Compound  Space group  Theory  Result  experimental value
Rh2Pd3Pt3  C222, #21  HSE06  ΔE_f 0.0 eV per atom  -
SrZrO3  Cmcm, #63  MACE-MPA-0+D3(BJ) (machine-learned potential)  mean atomic volume 14 A^3/atom  SrZrO3 (Pnma): volume = 13.79 Å³/atom (diffraction)